First-principles data

At the DFT (r2SCAN) level, Rh5Al3Mn2Be2Se16 (space group P2/m, no. 10) shows a ΔEf of -0.70 eV atom⁻¹. At the DFT (r2SCAN) level, VAcO4 (space group I41/a, no. 88) shows a mean atomic volume of 14.4 A^3/atom. At the DFT (r2SCAN) level, InLuCa2Te4 (space group Cmmm, no. 65) shows a rigidity modulus of 23 GPa and an E of 57 GPa. According to the Boltzmann equation for a metal (on r²SCAN's electron-phonon coupling, with PBEsol's spin-orbit correction), Y3Sb2Te (space group Immm, no. 71) (spin-orbit: if heavy) has a phonon-limited electrical resistivity at 300 K of 20.10 μΩ-cm, an electrical resistivity due to phonon scattering at 300 K in the direction of highest conductivity (r²SCAN plus any spin-orbit coupling correction) of 19.42 μΩ-cm, a resistivity anisotropy ρ_max/ρ_min (r2SCAN, with any spin-orbit correction) of 1.06, an electron mean free path λ at 300 K (r2SCAN, with any SOC correction) of 12.5 nm, a Drude relaxation time at 300 K (r2SCAN, with any spin-orbit correction) of 16.2 fs and a ρ(300 K) for 8 nm × 8 nm wire (r2SCAN, SOC-corrected where applicable) of 36.3 μΩ-cm. According to DFT (r2SCAN), LiCoB4 (space group Pbam) (remark: the magnetic order is undecided) has a net spin moment of 0.00 μ_B/atom. According to Eliashberg theory (on r²SCAN's linear response, with PBEsol's spin-orbit correction), Ba4Al4SnSi3 (space group P-6m2) (spin-orbit: if heavy) has a superconducting critical temperature Tc from the isotropic Eliashberg equations of 7.1 K, a Tc (anisotropic Eliashberg, r2SCAN, any SOC correction included) of 7.1 K, an electron-phonon coupling constant λ of 1.11, a r2SCAN logarithmically averaged phonon energy ħω_log, with the spin-orbit coupling correction if any of 8.8 meV, a r2SCAN electronic specific heat coefficient γ, including any spin-orbit correction of 27.50 mJ/(mol K²) and a clean-limit London penetration depth (r2SCAN, with any spin-orbit correction) of 98 nm. At the r²SCAN+rVV10 level, SbSiTe3 (space group R-3) (temperature: 300) shows a κL,c(300 K) from DFT (r2SCAN) + phonon BTE of 0.76 W/mK. In experiments on it, the thermal conductivity is 1 W/(m K) (polycrystal, 310 K, less the electrons' part). At the r²SCAN+rVV10 level, BiAgBa2 (space group Fm-3m, no. 225) shows a net spin moment of 0.00 μ_B/atom. At the r²SCAN+rVV10 level, CaZnNI (space group Pbca) shows a ΔEf of -0.97 eV atom⁻¹. At the DFT (r2SCAN) level, Cr2ZnN3 (space group Immm, no. 71) shows a ρ of 6.41 g/cc, a formation energy ΔEcp relative to the most competing phases of 176 meV per atom, an atomisation energy per atom of 4.23 eV atom⁻¹ and a DOS(EF) of 0.50 per eV per atom. According to r²SCAN+U, V3Hf2KO12 (space group R-3c, no. 167) has a ΔEf of -2.92 eV atom⁻¹. According to r²SCAN+U, Ti2Cu3O6 (space group C2/m, no. 12) has a mean atomic volume of 12.2 A^3/atom. At the Boltzmann equation in r²SCAN+U level, MnAgF6 (space group P-1, no. 2) shows a relative contribution of phonon coherences to the lattice thermal conductivity at 300 K (BTE, r2SCAN+U) of 10.46 % and a mean phonon Γ/ω (r2SCAN+U, 300 K) of 4.0 %. At the DFT (r2SCAN) level, ZnNiHoSi2 (space group I-4m2, no. 119) shows a ρ(300 K) of 11.9 μΩ-cm. According to DFT (r2SCAN), Sn4GaInK2 (space group Cc, no. 9) has a mean atomic volume of 30.6 A^3/atom. According to DFT (r2SCAN), Pd6ThO8 (space group Fm-3m) has a ρ of 7.24 g/cc, a formation energy ΔEcp relative to the most competing phases of 32 meV per atom and an atomisation energy per atom of 4.83 eV atom⁻¹. According to DFT (r2SCAN), Ra3PbO (space group P63/mmc) (temperature: 300, doping: 18) has a theoretical signed energy gap Eg including SOC (negative for overlapping bands) of 0.07 eV. According to r²SCAN+rVV10, PtAl2V2Te7 (space group P-3m1) has a maximum local magnetic moment of 2.56 μB, a saturation magnetic polarisation Js of 0.00 T and an energetic preference for ferromagnetism over the lowest-lying alternative ordering of -44 meV per magnetic atom. At the AMSET without the carriers' screening of phonons (r²SCAN's bands fitted to HSE06's, with spin-orbit coupling) level, Sn4AlInRb2 (space group P21, no. 4) (temperature: 900, bands: hse06, carriers: electrons, doping: 19) shows a ratio of POP to total scattering rate for electrons in the pristine crystal at T = 900 K of 82 %, a 1/τ_POP (electrons, pure crystal, 900 K) of 19.6 per ps and an n-type Seebeck coefficient S (10¹⁹ cm⁻³, 900 K, AMSET) of -334 μV K⁻¹. At the DFT (r2SCAN) level, Sn2CaBaTe2O12 (space group P-3, no. 147) shows a ρ of 5.44 g/cc, a formation energy ΔEcp relative to the most competing phases of -2 meV per atom and an atomisation energy per atom of 4.68 eV atom⁻¹. At the DFT (r2SCAN) level, NaAl4Mo3Re4O27 (space group Pmc21) shows a net spin moment of 0.00 μ_B/atom. According to derived from AMSET without the carriers' screening of phonons (r²SCAN's bands fitted to HSE06's, with spin-orbit coupling), and from the phonons' Boltzmann equation (r²SCAN+rVV10), Si2Te3 (space group C2/c, no. 15) has a figure of merit zT at 600 K and optimal electron doping, with κl scaled from its 300 K value of 0.94. According to DFT (r2SCAN), YBiO4 (space group P2/c) has a net spin moment of 0.00 μ_B/atom. At the DFT (r2SCAN) level, Sn3Cd3Cu2Rb10Sb2 (space group Cmcm, no. 63) shows a theoretical VBM–CBM gap of 0.40 eV.